Computed values

Compound & Space group & Functional & Result & measured \\
\hline
Ga1 Gd3 Mn1 S7 & P6$_{3}$, no. 173 & r²SCAN & MFA critical temperature T$_{c}$ 373 K; asymptotic Curie temperature -68 K & - \\
Ga3 Pd2 Y1 & P6/mmm, no. 191 & r²SCAN & bare intraband plasma frequency ħω_p 5.62 eV; lowest plasmon energy 14.17 eV; −ε$_{1}$/ε$_{2}$ at 633 nm 0.19; solar absorptance α$_{s}$ (opaque) 39 %; visible light transmittance of a 10 nm film 32 %; spectral width of the indefinite-permittivity range 0.00 eV & - \\
Ge3 Sr1 V1 & P6$_{3}$/mmc, no. 194 & r²SCAN & calculated electronic band gap 0.00 eV & - \\
Bi1 Mg1 O6 Sc2 & R3, no. 146 & r²SCAN & m$_{h}$* (ab plane) 9.1 mₑ; hole eff. mass (c direction) 24 mₑ & - \\
As2 B1 K3 & C2/c, no. 15 & r2SCAN+rVV10 & ratio of bulk to shear moduli (K/G) 2.25; v$_{l}$ 3.55 km s⁻¹; transverse acoustic velocity 1.87 km s⁻¹; Debye sound velocity v$_{D}$ 2.09 km s⁻¹; Debye temp. 200 K; minimum lattice thermal conductivity 0.42 W m⁻¹ K⁻¹ & - \\
Y2Ag2Se3S & Cm & r²SCAN & electric field gradient (EFG) V$_{zz}$ at silver nuclei 5.87 ×10²¹ V/m²; asymmetry parameter η of the Ag EFG tensor 0.06; electric field gradient (EFG) V$_{zz}$ at sulfur nuclei 4.53 ×10²¹ V/m²; asymmetry parameter η of the S EFG tensor 0.44; magnitude of C$_{Q}$(S) 7.61 MHz; highest zero-field quadrupole resonance frequency of the S nuclei 3.93 MHz & - \\
hexagonal GaTe & P6$_{3}$/mmc, no. 194 & HSE & calculated electronic band gap 0.90 eV & GaTe (P63/mmc): smallest direct gap = 1.45 eV (film, optical transmission) \\
Ca6 P1 Sn2 & P-62m, no. 189 & r²SCAN & product of resistivity and electron mean free path along the least favourable axis 69.1 ×10⁻¹⁶ Ω m²; current spin polarisation P 59 % & - \\
Ce2 I1 La1 O4 & P4/mmm, no. 123 & r2SCAN+U & V/N 20.7 Å^3/atom & - \\
As1 Mn1 O2 & P-1, no. 2 & r2SCAN+U & net magnetic moment μ 0.00 μB per atom & - \\
Ag2 Sn3 Sr2 & Cmcm, no. 63 & r²SCAN & V/N 27.6 Å^3/atom & - \\
B2 In1 Mn1 O6 & P-1, no. 2 & r2SCAN+U & conduction-band density-of-states effective mass 13 mₑ; effective conduction band density of states (300 K) 1.1e+21 cm^-3; separation between the lowest conduction band and the next one of the same spin 1.98 eV; hole mass 7.3 mₑ; hole density-of-states effective mass 9.2 mₑ; effective density of states for holes at room temperature 7e+20 cm^-3 & - \\